We ran DFT-PBEsol on Al1 Ga1 In2 O6 (space group #187) (+2.25% uniaxial strain along [0001]) and found that its mean atomic volume is 11.4 Å³ per atom.
When Cu1 Nb1 (space group #194) is calculated with MACE-MPA-0 (machine-learned potential), the mean atomic volume is 16.9 Å³ per atom.
We ran WC on gamma-Ni and found that its mean atomic volume is 10.4 Å³ per atom. Measurements on it find a volume of 10.94 Å³/atom (diffraction).
When β-Sn3N4 (space group P63/m) (+1.5% uniaxial strain along [0001]) is calculated with DFT-PBE, the mean atomic volume is 17.3 Å³ per atom.